DFT results

tetragonal KNaSe (P4/nmm, No. 129)
functional: GGA-PBEsol
remark: doubtful
directional harmonic mean hole mass ⟨1/mh*⟩⁻¹: 1.284 m₀

In2SeS (R3m)
functional: GGA-PBEsol
lattice parameter a: 3.885 angstrom
lattice parameter c: 22.18 angstrom
ρ_calc: 5.852 g/cm^3
average nearest-neighbor distance ⟨dNN⟩: 2.789 angstrom

orthorhombic GeMg₂O₄ (Cmc2₁, No. 36)
functional: r²SCAN
lowest optical phonon frequency at Γ (imaginary shown as negative): 69.72 cm^-1
average electronic part of the relative permittivity: 3.391
long-wavelength index of refraction (isotropic average): 1.842
experiment: GeMg2O4 (spinel, Fd-3m): refractive index 1.768 (at 589 nm)

cubic Ge₃Ni₄Ti (Im-3m, No. 229)
functional: HSE
volume per atom: 12.4 Å3/atom

monoclinic In₂Na₂OSe₃ (C2, No. 5)
functional: GGA-PBEsol
E_form: -0.95 eV atom⁻¹

rhombohedral F₆SbSc (R-3, No. 148)
functional: GGA-PBEsol
E_form: -3.08 eV atom⁻¹

cubic Fe₂Gd (F-43m, No. 216)
functional: GGA-PBEsol
DOS within ~0.2 eV of EF: 1.105 states/eV per atom
spin polarization around the Fermi energy: -13.25 %
largest single-site spin moment (m_max): 7.267 μ_B

Cu2BiAlOSe3 (P1)
functional: HSE
E_form: -0.71 eV atom⁻¹

orthorhombic AuCaRbS₂ (Cmme, No. 67)
functional: HSE
calculated band gap Eg: 3.26 eV

rhombohedral C₂MoSi (R3m, No. 160)
functional: LDA
DOS within ~0.2 eV of EF: 0.399 states/eV per atom
average Fermi velocity: 3.196 10⁵ m/s

orthorhombic Ga₂IrSc (Cmcm, No. 63), pressurized to 1.5 GPa
functional: r²SCAN+SOC
volume per atom: 16.5 Å3/atom

trigonal ordered Mg₀.₅Zn₀.₅S₀.₂₅Se₀.₇₅ (P3m1, No. 156), uniaxial [11-20] strain of -2%
functional: HSE
calculated minimum direct energy gap: 2.632 eV

ScNb4Cu (P4/mmm)
functional: r²SCAN+SOC
E_form: 0.12 eV atom⁻¹

monoclinic RbSe₄TeTl (Cm, No. 8)
functional: r²SCAN
volume per atom: 31.7 Å3/atom

tetragonal AlIr₂Ti (I4/mmm, No. 139)
functional: r²SCAN
room-temperature resistivity: 31.1 μΩ-cm

trigonal O₈PbSrV₂ (P-3, No. 147)
functional: r²SCAN
remark: without LO-TO splitting
highest optical phonon frequency at Γ: 977 cm^-1

monoclinic Bi₃SbSc₆Te₂ (C2, No. 5)
functional: r²SCAN
ρ_calc: 6.698 g/cm^3
average nearest-neighbor distance ⟨dNN⟩: 2.941 angstrom
lattice parameter a: 7.284 angstrom
b-axis lattice constant: 12.62 angstrom
lattice parameter c: 7.284 angstrom
conventional-cell β: 109.4 °

trigonal BaCu₂GeS₄ (P3₁21, No. 152), pressurized to 1 GPa
functional: GGA-PBEsol
remark: doubtful
average electronic part of the relative permittivity: 8.399
long-wavelength index of refraction (isotropic average): 2.898

trigonal AlAs₃GaIn (P3m1, No. 156), uniaxial [0001] strain of -3%
functional: r²SCAN
average lateral strain: 0.680 %

hexagonal Mg₅O₆Zn (P-6m2, No. 187), pressurized to 2 GPa
functional: r²SCAN
calculated minimum direct energy gap: 3.528 eV

orthorhombic O₄RhSb (Cmmm, No. 65)
functional: MS-PBEl
volume per atom: 11.4 Å3/atom

V5Ge (Cmmm), at 5 GPa
functional: GGA-PBEsol
DOS within ~0.2 eV of EF: 0.888 states/eV per atom

monoclinic HfO2 (P21/c)
functional: GGA-PBEsol
lowest optical phonon frequency at Γ (imaginary shown as negative): 116.0 cm^-1
average electronic part of the relative permittivity: 4.949
long-wavelength index of refraction (isotropic average): 2.225
experiment: HfO2 (monoclinic, P21/c): refractive index 1.89 (film, at 630 nm, sputtered 180 min, 780 nm thick, spectrophotometry); HfO2 (phase not stated): electronic permittivity 4 (from refractive index squared)

Sc3As2 (R-3m)
functional: r²SCAN
E_form: -1.18 eV atom⁻¹

hexagonal AlB₂ (P6/mmm, No. 191)
functional: SG4
DOS within ~0.2 eV of EF: 0.123 states/eV per atom

cubic AgCuInSc (F-43m, No. 216), +2% biaxial strain in (001), no Poisson relaxation
functional: HISS
DOS within ~0.2 eV of EF: 0.292 states/eV per atom
average Fermi velocity: 7.583 10⁵ m/s
strain energy per atom: 8.599 meV per atom
mean in-plane stress σ∥ (positive = tensile): 3.602 GPa

monoclinic AlNb₂O₈Sc (P2, No. 3)
functional: HSE
remark: doubtful: it includes the strain energy of another functional's geometry
energy relative to the composition-weighted average of ScNbO₄ and AlNbO₄ in their P2/c forms: 22.88 meV per atom

trigonal AlMn₂Si₂ (P-3m1, No. 164)
functional: r²SCAN+rVV10
remark: not the ground state
DOS within ~0.2 eV of EF: 0.366 states/eV per atom
spin polarization around the Fermi energy: -60.37 %
largest single-site spin moment (m_max): 2.245 μ_B

PbGeO4 (Pnc2)
functional: GGA-PBEsol
elastic Debye temperature θD: 230.1 K

monoclinic ordered GeS₀.₂Se₀.₂Te₀.₆ (Cm, No. 8), ε_biax = -2% in the (001) plane
functional: GGA-PBEsol
remark: without LO-TO splitting
highest optical phonon frequency at Γ: 230 cm^-1

KLi2F3 (Immm)
functional: r²SCAN
static dielectric constant ε0: 7.2

orthorhombic Fe₃Ga (Immm, No. 71)
functional: LDA (VWN)
DOS within ~0.2 eV of EF: 0.826 states/eV per atom
average Fermi velocity: 2.791 10⁵ m/s
spin polarization around the Fermi energy: -27.08 %
largest single-site spin moment (m_max): 2.270 μ_B
experiment: Fe3Ga (Fm-3m): ordered moment 2.5 μB (for Fe)